Computed values

Nb2RuIrO8 [Imm2] (+1% biaxial strain in the (001) plane) was studied in HSE06, where its total magnetic moment per atom equals 0.1 μB per atom.
Within SOGGA, intermetallic TiAu₂ [I4/mmm, No. 139] (-0.75% isotropic strain within the (110) plane) is found to have a total magnetic moment per atom of 0.1 μB per atom.
Within PBEsol, CeAu4ZnGa [P4/nmm] is found to have a total magnetic moment per atom of 0.1 μB per atom.
intermetallic TiNi₄Cu₅ [P4/mmm, No. 123] (in the TiNi₄Al₅ lattice) was studied in mBEEF (remark: doubtful: the cells may be in different spin or electronic states, so their differences needn't come from the stated change), where its total magnetic moment per atom equals 0.3 μB per atom.
Within LDA, the lanthanum rhodium nickel arsenide La₂Rh₄NiAs₃ [P-4m2, No. 115] is found to have a total magnetic moment per atom of 0.0 μB per atom.
Within LDA+U, cobalt(II) niobate [C2/m, No. 12] is found to have a total magnetic moment per atom of 0.3 μB per atom.
intermetallic MnNi₇ [Fm-3m, No. 225] (at a pressure of 8 GPa) was studied in PBEsol, where its total magnetic moment per atom equals 0.9 μB per atom.
Within PBEsol, FeAu5 [Cmmm] (remark: not the ground state) is found to have a total magnetic moment per atom of 0.5 μB per atom.
Within PBEsol, intermetallic CoPt₃ [Pmmn, No. 59] is found to have a total magnetic moment per atom of 0.8 μB per atom. As measured, Co0.25Pt0.75 (Pm-3m) has a saturation moment per atom of 0.7 μB.
Within AM05, Co2NiIn2 [R3m] is found to have a total magnetic moment per atom of 0.6 μB per atom.
Within PBEsol, intermetallic Mn₂Ga₅ [P4/mbm, No. 127] (+3.6% biaxial strain in (110), no Poisson relaxation) is found to have a total magnetic moment per atom of 0.6 μB per atom. In experiments on unstrained Mn2Ga5 (P4/mbm), the saturation moment per atom is 0.3871 μB (magnetisation measurement).
Within r²SCAN-L, Nb2WVS8 [Pmm2] (remark: doubtful) is found to have a total magnetic moment per atom of 0.2 μB per atom.
Within HSE06, the cobalt platinum germanide CoPt₄Ge₃ [I4/mmm, No. 139] is found to have a total magnetic moment per atom of 0.0 μB per atom.
Cu2FeSiSe4 [Pmn21] was studied in TASK (remark: not the ground state), where its total magnetic moment per atom equals 0.5 μB per atom.
Within HSE06, intermetallic Mn₄FePtPd₄ [P4mm, No. 99] (remark: not the ground state) is found to have a total magnetic moment per atom of 2.2 μB per atom.
Within HISS, intermetallic Co₃Pt₄Cu₅ [P3m1, No. 156] (+1.5% [11-20] uniaxial strain, lateral dimensions fixed) is found to have a total magnetic moment per atom of 0.5 μB per atom.